Computed values

BST50 (BaSrTi2O6) [No. 25]; PBE (remark: doubtful); cell parameter along the c axis 4.102 Å
WMoS2Te2 [P-6m2], +1% biaxial strain in the (10-10) plane; rev-vdW-DF2; cell parameter along the c axis 13.34 Å; crystal density 7.661 g/cm^3; mean nearest-neighbour distance 2.580 Å; shortest W–neighbor distance in the first coordination shell 2.712 Å; longest W bond length in the first coordination shell 2.719 Å; (10-10) out-of-plane strain -0.427 %
tetragonal CsAuI3 [I4/mmm], -2.4% biaxial strain in the (100) plane; PBE; cell parameter along the c axis 12.21 Å; crystal density 5.417 g/cm^3; mean nearest-neighbour distance 2.966 Å; shortest I–neighbor distance in the first coordination shell 2.612 Å; longest I bond length in the first coordination shell 2.703 Å; (100) out-of-plane strain 1.992 %; vs experimental value: unstrained CsAuI3 (tetragonal distorted perovskite, I4/mmm): a = 8.285, c = 12.085 Å (single crystal, 298 K, single-crystal X-ray diffraction)
Ga4 In1 P1 Sb4 [No. 160], (10-10) biaxial strain, ε = +3%; PBEsol; cell parameter along the c axis 54.33 Å; crystal density 5.208 g/cm^3; mean nearest-neighbour distance 2.617 Å; shortest In–neighbor distance in the first coordination shell 2.577 Å; longest In bond length in the first coordination shell 2.774 Å; (10-10) out-of-plane strain -2.135 %